Calculated properties

* HfSn2N4 (Pm): r²SCAN (remark: doubtful: it includes the strain energy of another functional's geometry) E_form -0.4 eV atom⁻¹
* GaS (P-6m2): PET-OMAD-S (machine-learned potential) (remark: doubtful: it includes the strain energy of another functional's geometry) E_form -0.7 eV atom⁻¹ [measured: GaS (P63/mmc): formation enthalpy = -1.09 eV/atom (298 K, thermochemical tables)]
* ZrCoBi (F-43m): WC E_form -0.5 eV atom⁻¹
* ordered AlP0.75As0.25 (Cm): PBE E_form -0.6 eV atom⁻¹